First-principles data

OsSi₄As₃P in P1 by DFT (r2SCAN) → ρ_calc 5.60 g/cm^3, cohesive energy 4.55 eV per atom
Au₃Cd in I4/mmm, (114) facet by DFT (r2SCAN) → work function φ 4.83 eV
Sr₃Cr₂O₈ in C2 by r2SCAN+U → magnetic moment per atom 0.15 μB per atom [observed: Sr3Cr2O8 (monoclinic, orbitally ordered, C2/c): saturation moment per atom 0.1515 μB (single crystal, in a saturating field, 1.5 K, pulsed high-field magnetisation)]
YV2Si2 in I4/mmm by DFT-PBE → ρ_calc 4.93 g/cm^3, energy relative to the most stable decomposition products 41 meV atom⁻¹, cohesive energy 5.45 eV per atom, density of states at the Fermi level 0.43 per eV per atom
KSrSb in P4/nmm by DFT (r2SCAN) → ρ_calc 3.11 g/cm^3, cohesive energy 2.67 eV per atom
NaGdTiO₄ in Ama2 by r2SCAN+U (remark: the magnetic order is undecided) → largest local moment 6.84 μ_B, μ0M 0.77 T, energy advantage of parallel spin alignment over the best alternative arrangement 0.0 meV per magnetic atom
Cr(AsF₆)F₂ in C2/c by r2SCAN+U+rVV10 → volume per atom 15.5 Å³ per atom
CsFeS₂ in I-42d by DFT-PBE → largest local moment 2.89 μ_B, μ0M 0.00 T, energy advantage of parallel spin alignment over the best alternative arrangement -511 meV per magnetic atom
TlAgHgTeSe in Cmc2₁ by a Pourbaix diagram (r2SCAN+rVV10, with tabulated energies of ions and oxides) → peak proportion of atoms other than oxygen and hydrogen passing into solution or the gas phase in the −0.7 to 0.7 V window at pH 7 60 %, volume ratio of oxygen-containing solid products to the parent phase at its least stable potential between −0.7 and 0.7 V at pH 7 0.0, largest thermodynamic driving force for aqueous decomposition at pH 7 over the −0.7 to 0.7 V potential window 0.39 eV per atom
Ba₂SeI₂ in R-3m by r2SCAN+rVV10 → volume per atom 44.3 Å³ per atom
ScNbRh₂ in Fm-3m by DFT-PBE → E_f -0.58 eV per atom
MgS2O7 in P21, gap: G0W0, wavelength: 589, thickness: 500 by an independent-particle absorption spectrum (r2SCAN, shifted to G0W0's gap) → theoretical optical absorption edge minus bandgap 0.82 eV, 589 nm refractive index 1.49, optical birefringence at 589 nm 0.007